With PBE, we obtain for AgCuAsS<sub>3</sub> (space group Cc) a computed VBM–CBM gap of 0.00 eV.

With PBE0@PBE, we obtain for Ge<sub>2</sub>CO<sub>6</sub> (space group C222) (on the lattice of Si2CO6) a computed VBM–CBM gap of 6.93 eV.

With HSEsol, we obtain for YAlBN<sub>3</sub> (space group P3m1) a computed VBM–CBM gap of 2.68 eV.

Calculations on SrBaZr<sub>2</sub>O<sub>6</sub> (space group P4/mmm) (-0.75% uniaxial strain along [100]) with PBE0@PBE yield a computed VBM–CBM gap of 5.79 eV.

With r2SCAN, we obtain for ThCr2Si2-type SrPd<sub>2</sub>Sb<sub>2</sub> (-0.75% biaxial strain in the (001) plane) a computed VBM–CBM gap of 0.00 eV. Experiment gives unstrained SrPd2Sb2 (ThCr2Si2 type, I4/mmm) a band gap of 0 eV (a metal, no gap).

With PBE0@PBE, we obtain for BaCdAsF (space group P4/nmm) a computed VBM–CBM gap of 2.36 eV.

With LDA (VWN), we obtain for CaZn<sub>2</sub>Pb<sub>2</sub> (space group P4/nmm) (on the lattice of CaZn2Ge2) a computed VBM–CBM gap of 0.00 eV.

With BLYP, we obtain for WO3 (space group Pm-3m) (+1.5% biaxial strain in the (001) plane) a computed VBM–CBM gap of 0.37 eV. When unstrained WO3 (monoclinic, P21/c) is measured, the band gap is 2.8 eV.

Calculations on Sr<sub>2</sub>Ca<sub>2</sub>Sb<sub>2</sub>O (space group Imm2) with HSE06@PBE yield a computed VBM–CBM gap of 1.59 eV.

Calculations on KI (potassium iodide) (space group P6<sub>3</sub>/mmc) (at 3 GPa) with r2SCAN yield a computed VBM–CBM gap of 4.77 eV. When KI (B1 (NaCl-type), Fm-3m) at ambient pressure is measured, the band gap is 6.2 eV.

Calculations on a free-standing 2D crystal of MoVS<sub>4</sub> (+2% uniaxial strain in its plane, at right angles to a shortest lattice vector, other dimensions held) with WC yield a computed VBM–CBM gap of 0.00 eV.

With PBEsol, we obtain for Co<sub>2</sub>NiSi<sub>6</sub> (space group P-3m1) (at 16 GPa) a computed VBM–CBM gap of 0.00 eV.

With RPBE, we obtain for beta-Si3N4 (space group P63/m) (at 20 GPa) a computed VBM–CBM gap of 4.56 eV. Experiment gives Si3N4 (amorphous) at ambient pressure a band gap of 5.0 eV (298 K).

With PBEsol, we obtain for Li<sub>6</sub>InAuS<sub>4</sub> (space group R-3) a computed VBM–CBM gap of 1.30 eV.

With revPBE, we obtain for titanium dioxide(B) (-1.6% biaxial strain in the (001) plane) a computed VBM–CBM gap of 2.79 eV. As measured, TiO2 (TiO2 (B), C2/m) has a band gap of 3.0 eV (n-type).

With PBE0@PBE, we obtain for SnMgO<sub>2</sub> (space group P2<sub>1</sub>/m) (-1.5% biaxial strain in the (001) plane, other dimensions held) a computed VBM–CBM gap of 3.18 eV.

With PBE, we obtain for TaW<sub>4</sub> (space group C2/m) (-2.4% biaxial strain in the (001) plane) a computed VBM–CBM gap of 0.00 eV.

With r2SCAN, we obtain for HfN (hafnium nitride) (space group P6<sub>3</sub>/mmc) (+0.5% biaxial strain in the (0001) plane) a computed VBM–CBM gap of 0.00 eV. In experiments on unstrained HfN (Fm-3m), the band gap is 0 eV (a metal, no gap).

With PBEsol+D3(BJ), we obtain for In2AlSbAs2 (space group Imm2) a computed VBM–CBM gap of 0.16 eV.

Calculations on Sc<sub>2</sub>Ge<sub>2</sub>Te<sub>5</sub> (space group P-3m1) with LDA yield a computed VBM–CBM gap of 0.68 eV.

Calculations on Mg3ZnO4 (space group Pm-3m) (+1.2% shear strain between [001] and [110]) with GW (G₀W₀@PBE) yield a computed VBM–CBM gap of 4.24 eV.

With PBE, we obtain for HfTaCN (space group P3m1) (P3m1 order with 25% unlike pairs) a computed VBM–CBM gap of 0.00 eV.

Calculations on SrCaPt<sub>3</sub>O<sub>8</sub> (space group R3m) with PBEsol yield a computed VBM–CBM gap of 0.73 eV.

With HSE06@PBE, we obtain for CdHgZnTe3 (space group Imm2) a computed VBM–CBM gap of 1.07 eV.

With WC, we obtain for spinel CdGa2O4 (space group Fd-3m) a computed VBM–CBM gap of 1.67 eV. As measured, CdGa2O4 (Fd-3m) has a band gap of 3.5 eV (powder, diffuse reflectance).

With LDA, we obtain for AgCu<sub>2</sub>Al (space group F-43m) a computed VBM–CBM gap of 0.00 eV.

With HSE06@PBE, we obtain for LiCl (space group P63mc) (-2.4% biaxial strain in the (0001) plane, other dimensions held) a computed VBM–CBM gap of 7.54 eV. In the lab, unstrained LiCl (Fm-3m) shows a band gap of 9.4 eV.

With PBE, we obtain for ThCr2Si2-type LaCo<sub>2</sub>P<sub>2</sub> (spins ferromagnetic) a computed VBM–CBM gap of 0.00 eV. Experiment gives LaCo2P2 (I4/mmm) a band gap of 0 eV (a metal, no gap).

With r2SCAN, we obtain for PbZnS2 (space group P-4m2) a computed VBM–CBM gap of 0.90 eV.

Calculations on Y<sub>3</sub>GeN<sub>3</sub>O<sub>2</sub> (space group Fmm2) with PBEsol yield a computed VBM–CBM gap of 2.27 eV.

Calculations on SnSi<sub>2</sub>GeO<sub>8</sub> (space group P2) with PBEsol yield a computed VBM–CBM gap of 2.84 eV.

With HSE06@PBE, we obtain for Mg3Zn5S7Se (space group P3m1) (+2% biaxial strain in the (11-20) plane, other dimensions held) a computed VBM–CBM gap of 2.59 eV.